DFT results

MgCd2ZnS4 (space group Pmm2) was studied in r2SCAN, where its average volume per atom equals 23.1 Å³ per atom. Within r2SCAN, half-Heusler CoTiSb ((001) in-plane biaxial strain of +2.4%) is found to have an average volume per atom of 17.3 Å³ per atom. Within r2SCAN+rVV10, GaSb3Se4Te2 (space group R3m) (+1.6% biaxial strain in the (0001) plane) is found to have an average volume per atom of 27.8 Å³ per atom. ordered In0.8Ga0.2P (space group No. 82) (uniaxial strain ε = -4.5% along [100]) was studied in MACE-MPA-0 (machine-learned potential), where its average volume per atom equals 25.1 Å³ per atom. In the lab, Sn2Pt (Fm-3m) shows a volume of 22.25 Å³/atom (diffraction). Sn2Pt (space group No. 140) was studied in r2SCAN, where its average volume per atom equals 21.1 Å³ per atom. Within TPSSh, PbCuRhTi (space group No. 216) is found to have an average volume per atom of 15.9 Å³ per atom. In experiments on Sb2Te3 (R-3m), the volume is 31.24 Å³/atom (diffraction). Sb2Te3 (space group C2/m) was studied in r2SCAN+D3(BJ), where its average volume per atom equals 33.3 Å³ per atom. InBNP (space group P3m1) (at 7.5 GPa) was studied in PET-OMAD-S (machine-learned potential), where its average volume per atom equals 13.1 Å³ per atom. Within rVV10, TeP2O6F2 (space group No. 147) ((0001) in-plane biaxial strain of -0.5%) is found to have an average volume per atom of 14.5 Å³ per atom. Experimentally, Bi2Te2S (R-3m) has a volume of 32.48 Å³/atom (diffraction). Bi2Te2S (space group No. 12) was studied in SevenNet-0+D3(BJ) (machine-learned potential), where its average volume per atom equals 30.6 Å³ per atom. Within r2SCAN, MgCaSrTe3 (space group No. 15) is found to have an average volume per atom of 32.2 Å³ per atom. Within revTPSS, MgHf2C (space group P63/mmc) is found to have an average volume per atom of 17.9 Å³ per atom. ordered Mg0.5Cd0.5SiP2 (space group No. 82) was studied in r2SCAN, where its average volume per atom equals 21.0 Å³ per atom. Within optB88-vdW, Mg3Ir2Rh (space group No. 123) is found to have an average volume per atom of 15.2 Å³ per atom. SnAuBa (space group No. 187) was studied in HSE06, where its average volume per atom equals 30.6 Å³ per atom. Within MACE-MPA-0 (machine-learned potential), Bi2Ba5OSe (space group No. 123) is found to have an average volume per atom of 39.1 Å³ per atom. Experimentally, ZnS (P63mc) has a volume of 19.81 Å³/atom (diffraction). Within r2SCAN, 18R-ZnS is found to have an average volume per atom of 19.6 Å³ per atom. Within PBEsol, NiVSrAs2 (space group No. 119) is found to have an average volume per atom of 18.9 Å³ per atom. TaCrSrBaO6 (space group No. 216) (pressure: 6 GPa) was studied in PBEsol (remark: not the ground state), where its average volume per atom equals 12.1 Å³ per atom. Within BEEF-vdW, Cd7S6Se (space group No. 160) is found to have an average volume per atom of 27.2 Å³ per atom. Within r2SCAN, WSi2C3 (space group P3m1) is found to have an average volume per atom of 11.2 Å³ per atom. Within MACE-MPA-0 (machine-learned potential), Cs2SeSO5 (space group No. 1) is found to have an average volume per atom of 26.7 Å³ per atom. Within HISS+SOC, AlPt2CaSr (space group No. 44) is found to have an average volume per atom of 22.6 Å³ per atom. Within LDA, ordered Ga0.4Al0.6P (space group No. 160) (pressure: 1 GPa) is found to have an average volume per atom of 19.7 Å³ per atom. Within r2SCAN, GaCo2Nb2Sb (space group No. 122) is found to have an average volume per atom of 16.4 Å³ per atom. As measured, SiO2 (P3221) has a volume of 12.54 Å³/atom (diffraction). Within r2SCAN, pyrite-type SiO2 (space group Pa-3) is found to have an average volume per atom of 7.3 Å³ per atom. Within r2SCAN, Al3NPAs (space group No. 156) (uniaxial strain ε = -1% along [1-100]) is found to have an average volume per atom of 17.5 Å³ per atom. OsBa2O6 (space group No. 164) was studied in r2SCAN, where its average volume per atom equals 14.3 Å³ per atom. Within HSE06, AuAgBa2O4 (space group No. 12) is found to have an average volume per atom of 17.9 Å³ per atom. Within r2SCAN, PdSrO3 (space group No. 182) is found to have an average volume per atom of 15.2 Å³ per atom. Within HSE06, SnAs3 (space group No. 25) is found to have an average volume per atom of 22.4 Å³ per atom. Within r2SCAN+D3(BJ)-ATM+SOC, WRu2In (space group P4/mmm) is found to have an average volume per atom of 15.6 Å³ per atom.